DFT results

Formula & Space group & System & Method & Remark & Result & experiment \\
\hline
Nb$_{2}$O$_{2}$F$_{3}$ & C2/c, #15 & under biaxial strain of +2% in the (001) plane & PBE & - & calculated band gap 0.00 eV & - \\
PtPb4C4Sn & P3m1 & - & PBEsol & - & density of states within about 0.2 eV of the Fermi level 0.433 states/eV per atom & - \\
TaSbS$_{5}$ & I4mm, #107 & - & PBE & - & volume 34.6 Å³/atom & - \\
Ba2PTaO6 & P4/mmm & - & PBE & - & formation energy -2.39 eV/atom & - \\
rhombohedral KNbO$_{3}$ & - & - & HSE06@PBE & - & calculated band gap 4.29 eV & - \\
corundum-type In$_{2}$O$_{3}$ & - & +4.5% shear, axes [1$\bar{1}$00] and [0001] & WC & - & electron effective mass 0.15 m_e & unstrained In2O3 (cubic, Ia-3): electron mass 0.3 m_e \\
BN & - & sheet & GLLB-SC & - & hole mass (harmonic mean over directions) 0.805 m_e & - \\
KBr & Fm$\bar{3}$m, #225 & fixed KCl cell & GW (G0W0 from PBE) & - & calculated band gap 7.51 eV & unstrained KBr (rock salt, Fm-3m): band gap 7.4 eV (mostly low-temperature values) \\
Al$_{3}$BN$_{4}$ & Pm, #6 & - & HSE06 & - & calculated smallest direct gap 5.512 eV & - \\
PdS$_{2}$ & - & sheet & r²SCAN & doubtful & hole mass (harmonic mean over directions) 2.699 m_e & - \\
Pb$_{5}$C$_{4}$Ge & P3m1, #156 & pressurized to 2 GPa & r²SCAN & - & lattice constant a 3.821 Å; lattice constant c 16.24 Å; density 9.353 g/cm³; mean distance to the nearest neighbour 2.329 Å; shortest distance from C to its first shell of neighbours 2.260 Å; longest distance from C to its first shell of neighbours 2.331 Å & - \\
PdBi & P6$_{3}$/mmc, #194 & - & PBEsol & - & volume 22.1 Å³/atom & volume 22.04 Å³/atom (diffraction) \\